Simulation summary

Calculations on CrSb2 (Fdd2) (-1.5% biaxial strain in the (010) plane) with GGA-PBE yield an average volume per atom of 23 Å³ per atom. As measured, unstrained CrSb2 (Pnnm) has a volume of 22.59 Å³/atom (diffraction).
With r2SCAN+rVV10, we obtain for ordered Au$_2$In$_{0.5}$Ga$_{0.5}$ (C2) a density of electronic states g(E) within roughly 0.2 eV on either side of the Fermi level of 0.272 states/eV per atom.
Calculations on Cs$_3$RbPt$_2$Cl$_{12}$ (P$\bar{4}$m2) ([001]–[100] shear strain: +2.25%) with GGA-PBE yield an E(ε) − E(0) of 0.276 meV per atom and a stress in shear of 0.122 GPa.
Calculations on hexagonal Laves phase TaCr$_2$ ((11$\bar{2}$0) plane strained biaxially by +1.2%) with GGA-PBE yield a density of electronic states g(E) within roughly 0.4 eV on either side of the Fermi level of 0.976 states/eV per atom, an E(ε) − E(0) of 4.352 meV per atom and an average in-plane stress (tensile positive) of 4.233 GPa.
With GGA-PBE, we obtain for a sheet of NbWTe4 (remark: without LO-TO splitting) a top zone-centre optical mode of 260 cm^-1.
With PET-OMat-S (machine-learned potential), we obtain for GaIn3PSb2As (Pm) a G$_{Hill}$ of 25.62 GPa, an aggregate Young's modulus Y (VRH) of 64.86 GPa, a Poisson's ratio (Hill) of 0.266, a hardness (Vickers, empirical estimate) of 3.869 GPa, a longitudinal sound velocity v$_l$ (polycrystalline) of 3.928 km/s and a speed of sound (shear waves, polycrystal) of 2.219 km/s.
With GGA-PBEsol, we obtain for a two-dimensional crystal of Bi$_2$InSbTe$_6$ (biaxially strained in plane by +2%) (remark: doubtful) an E$_{vac}$ − E$_{CBM}$ of 4.7 eV.
With HSE, we obtain for Ba$_3$V$_2$O$_7$ (I4/mmm) a largest on-site spin moment of 0.811 μB.